Calculated properties

[DFT (r2SCAN)] Hf3C2N [C2/m, No. 12], +0.75% biaxial strain in the (010) plane: volume per atom = 12 A^3/atom
[DFT-PBEsol] NaLiMn4S8 [F-43m], at 10 GPa: volume per atom = 16 A^3/atom
[DFT-PBEsol] Zr2NiZnAl2 [C2/m]: volume per atom = 16 A^3/atom
[DFT-PBE] rock-salt lanthanum monotelluride [Fm-3m, No. 225]: volume per atom = 34 A^3/atom; vs experiment: volume = 33.22 Å³/atom (diffraction)
[PBE+U] ErFeO3 orthoferrite: volume per atom = 11 A^3/atom; vs experiment: volume = 11.15 Å³/atom (diffraction)
[rVV10] ZnPb2F6 [I4/mmm, No. 139], at 7.5 GPa: volume per atom = 13 A^3/atom
[DFT-PBE] rhombohedral cadmium metastannate: volume per atom = 14 A^3/atom
[PBE+D3(BJ)] WMo3S8 [Imm2, No. 44], +1.5% uniaxial strain along [100]: volume per atom = 17 A^3/atom
[RPBE] ZnMg3S4 [Pm-3m, No. 221], -0.75% biaxial strain in the (001) plane: volume per atom = 18 A^3/atom
[DFT-PBE] AgCuAu2Na12O8 [Amm2, No. 38]: volume per atom = 18 A^3/atom
[GFN1-xTB (tight binding)] Ag3Cl2Br [I4/mmm, No. 139]: volume per atom = 23 A^3/atom
[DFT-PBE] ZnS2 [Pa-3]: volume per atom = 18 A^3/atom